Q: What does LDA give for ordered Mg0.5Hg0.5Se (R3m)?
A: The calculated E_g is 0.37 eV.

Q: What does GW (G0W0 from PBE) give for BAl3N4 (Pm)?
A: The calculated E_g is 5.78 eV.

Task: estimate the GGA-PBE result for Co2Ag (I4/mcm).
Answer: calculated E_g 0.00 eV

Q: What does GGA-PBEsol give for Sr2SnTiO6 (P4/mmm)?
A: The calculated E_g is 1.90 eV.

Task: estimate the GW (G0W0 from PBE) result for CsCl-type CsBr (Pm-3m) (on the lattice of CsCl).
Answer: calculated E_g 6.78 eV
Experimentally, unstrained CsBr (Pm-3m) has a band gap of 7.3 eV.

Task: estimate the GGA-PBEsol result for In5GaSb6 (P-4m2).
Answer: calculated E_g 0.00 eV

Q: What does HSE06@PBE give for Ba2GaTaO6 (P4/mmm) ((100) in-plane biaxial strain of -1.2%)?
A: The calculated E_g is 3.07 eV.

Q: What does r²SCAN give for thortveitite-type Sc2Si2O7?
A: The calculated E_g is 4.95 eV.

Q: What does HSE give for Pt4Se7Te (Cm)?
A: The calculated E_g is 0.00 eV.

Q: What does GGA-PBE give for LiScSTe (Pmm2) (-2% biaxial strain in the (001) plane)?
A: The calculated E_g is 0.00 eV.

Q: What does GGA-PBE give for TaNb2AsO10 (Amm2)?
A: The calculated E_g is 2.95 eV.

Q: What does LDA give for HfZr2MoC2N2 (Cm)?
A: The calculated E_g is 0.00 eV.

Task: estimate the GGA-PBEsol result for YAl3B2N6 (P3m1).
Answer: calculated E_g 2.27 eV

Task: estimate the HSE result for MnZn3SeTe3 (Amm2).
Answer: calculated E_g 1.92 eV

Q: What does PBE0 give for ordered Sn0.375Si0.125Ge0.5 (P3m1) (remark: doubtful: the step to a band edge, which was taken from another method's bands, may not hold here)?
A: The calculated E_g is 0.00 eV.

Q: What does HSE give for AgAlO2 (P6_3/mmc) (at a pressure of 8 GPa)?
A: The calculated E_g is 3.01 eV.
Experiment gives AgAlO2 (Pna21) at ambient pressure a band gap of 2.95 eV (powder).

Task: estimate the GGA-PBE result for MgMnOS (Cm) (+1.2% [100] uniaxial strain).
Answer: calculated E_g 0.42 eV

Task: estimate the GGA-PBE result for ScAlO3 (R3c) (+3% biaxial strain in the (0001) plane).
Answer: calculated E_g 4.29 eV

Task: estimate the GGA-PBEsol result for NaAuC2N2 (R-3) (at a pressure of 2.5 GPa).
Answer: calculated E_g 0.65 eV

Q: What does r²SCAN give for Ge5SiN8 (R-3m)?
A: The calculated E_g is 2.55 eV.

Task: estimate the GW (G0W0 from LDA) result for ordered In0.5Ga0.5P (P3m1).
Answer: calculated E_g 1.28 eV
Experimentally, In0.5Ga0.5P (alloy, F-43m) has a band gap of 1.9 eV (298 K, direct, random alloy (disordered Ga/In)).

Q: What does GGA-PBEsol give for SnWO5 (Pm) (-1.5% biaxial strain in the (001) plane)?
A: The calculated E_g is 0.50 eV.

Task: estimate the r²SCAN result for ordered Ga0.5Al0.5N (P3m1) (P3m1 chemical order, 12% hetero-pairs).
Answer: calculated E_g 3.08 eV

Q: What does HSE06@PBE give for ordered Na0.5Li0.5PF6 (R-3m) (same cell size and shape as NaLiSb2F12)?
A: The calculated E_g is 8.90 eV.

Task: estimate the B3LYP result for Mg2Cd2ZnHgTe6 (C2) ((100) in-plane biaxial strain of +1%).
Answer: calculated E_g 1.90 eV

Task: estimate the GGA-PBEsol result for YIn2N3 (C2/c) (under biaxial strain of -4.5% in the (001) plane, other dimensions fixed).
Answer: calculated E_g 1.52 eV

Q: What does GGA-PBEsol give for RuPdNi2Ge4 (Pm) ((001) in-plane biaxial strain of +1.5%)?
A: The calculated E_g is 0.00 eV.

Q: What does GW (G0W0 from PBE) give for ordered Si0.5Ge0.5 (R-3m)?
A: The calculated E_g is 0.92 eV.
Experiment gives Si0.5Ge0.5 (alloy, amorphous) an optical gap of 1.43 eV (film, hydrogenated a-Si,Ge:H, about 50 at.% Ge, magnetron sputtered, Tauc plot).

Q: What does HSE06@PBE give for SnFCl (P4/nmm)?
A: The calculated E_g is 3.39 eV.

Task: estimate the B3PW91 result for Cd3HgSe2Te2 (Pmm2).
Answer: calculated E_g 1.30 eV

Q: What does GLLB-SC give for ZrGeSi2O8 (C2/m) (+1.6% biaxial strain in the (001) plane)?
A: The calculated E_g is 5.66 eV.

Task: estimate the HSE06@PBE result for CsAu3O2 (P-3m1) (under biaxial strain of -2.25% in the (10-10) plane, other dimensions fixed).
Answer: calculated E_g 2.72 eV